[DFT-r2SCAN] LuPtSn [P-62m]: density = 12.97 g/cc, density of states at the Fermi level = 0.30 per eV per atom
[DFT-HSE06] CsK₂Au₃Bi₂ [C2/m]: computed energy band gap = 1.24 eV
[DFT-r2SCAN] BaNiF4 [R3m]: volume = 14.3 A^3/atom [measured: BaNiF4 (Cmc21): volume = 14.59 Å³/atom (296 K, diffraction)]
[DFT-r2SCAN] CoSiP [Pmn2₁]: maximum on-site magnetic moment = 0.21 μ_B, spontaneous magnetization = 0.05 T, absolute DOS spin polarization at EF = 20 %, energy by which FM order is favored over the best competing order = 1 meV per magnetic atom
[r2SCAN+rVV10] FeGa₂O₄ [I4₁/amd]: formation enthalpy = -1.90 eV atom⁻¹
[DFT-r2SCAN] ZnC2O4 [P21/c]: net spin moment = 0.00 μB/atom
[DFT-PBE] PdP₂O₆ [Pmna]: formation enthalpy = -1.70 eV atom⁻¹
[DFT-r2SCAN] SrNiPt3B [P6/mmm]: net spin moment = 0.00 μB/atom
[DFT-r2SCAN] CaAu2Be2 [I4/mmm]: net spin moment = 0.00 μB/atom
[DFT-r2SCAN] Tl₅Mo₆Te₈ [Pm]: density = 7.29 g/cc, ΔE vs. competing phases = 30 meV/atom, cohesive energy per atom = 3.60 eV atom⁻¹, density of states at the Fermi level = 0.21 per eV per atom
[r2SCAN+U] Cu₂FeVO₄ [C2/m]: maximum on-site magnetic moment = 3.98 μ_B, spontaneous magnetization = 0.00 T, energy by which FM order is favored over the best competing order = -13 meV per magnetic atom
[DFT-r2SCAN] CrCoPt₂ [P4/mmm]: shear modulus = 111 GPa, Young's modulus = 282 GPa
[r2SCAN+rVV10] Na₂Ta₃Cl₉ [C2/m]: volume = 22.6 A^3/atom
[r2SCAN+rVV10] LiAl(BH₄)₄ [I4̄]: density = 0.80 g/cc, ΔE vs. competing phases = 6 meV/atom, cohesive energy per atom = 3.26 eV atom⁻¹
[r2SCAN+rVV10] Hf(TeO₃)F₂ [P1̄]: volume = 16.1 A^3/atom
[DFT-r2SCAN] Ti₂TaCo₆Ge₃ [P3̄m1]: computed energy band gap = 0.00 eV
[r2SCAN+D4] (C₄H₄N₂)(CNBr)₂ [C2/m]: formation enthalpy = 0.23 eV atom⁻¹
[DFT-HSE06] CaScMoO4 [Imma]: net spin moment = 0.00 μB/atom
[DFT-r2SCAN] Hf4ReOs3 [I4/mmm]: volume = 17.1 A^3/atom
[DFT-PBE] Sc2NiSi2 [C2/m]: density = 4.18 g/cc, ΔE vs. competing phases = 8 meV/atom, cohesive energy per atom = 5.29 eV atom⁻¹, density of states at the Fermi level = 0.77 per eV per atom
[G0W0 from r2SCAN, before the exciton] Sr₂H₃Cl [P3̄m1]: computed QP gap Eg (G₀W₀, no e–h interaction) = 4.08 eV
[DFT-r2SCAN] CuBeInS3 [P21]: density = 4.21 g/cc, ΔE vs. competing phases = 30 meV/atom, cohesive energy per atom = 3.96 eV atom⁻¹
[r2SCAN+U+rVV10] La₂MnInO₆ [P2₁/c]: computed Eg^dir = 1.76 eV
[r2SCAN+rVV10] TiTa2S6 [P-31m]: formation enthalpy = -1.31 eV atom⁻¹
[r2SCAN+U] Bi2AlCrO6 [P21/c]: computed Eg^dir = 2.94 eV
[DFT-PBE] Ta₃CoB₄ [Immm]: density = 11.94 g/cc, cohesive energy per atom = 7.35 eV atom⁻¹, density of states at the Fermi level = 0.21 per eV per atom
[DFT-r2SCAN] Mo₃Zn [Pm3̄n]: net spin moment = 0.00 μB/atom
[DFT-PBE] Fe2Hf3Ta2O13 [Cm]: computed energy band gap = 0.12 eV
[r2SCAN+rVV10] B₄O₅S [P2₁/m]: formation enthalpy = -2.13 eV atom⁻¹
[DFT-PBE] ScPd₄In₃ [P4/mmm], NSP calculation: formation enthalpy = -0.65 eV atom⁻¹
[r2SCAN+rVV10] Cs2HgZnF6 [P-6m2]: net spin moment = 0.00 μB/atom
[DFT-PBE] wurtzite-derived Zn₂SbN₃: density = 6.11 g/cc, ΔE vs. competing phases = 192 meV/atom, cohesive energy per atom = 3.28 eV atom⁻¹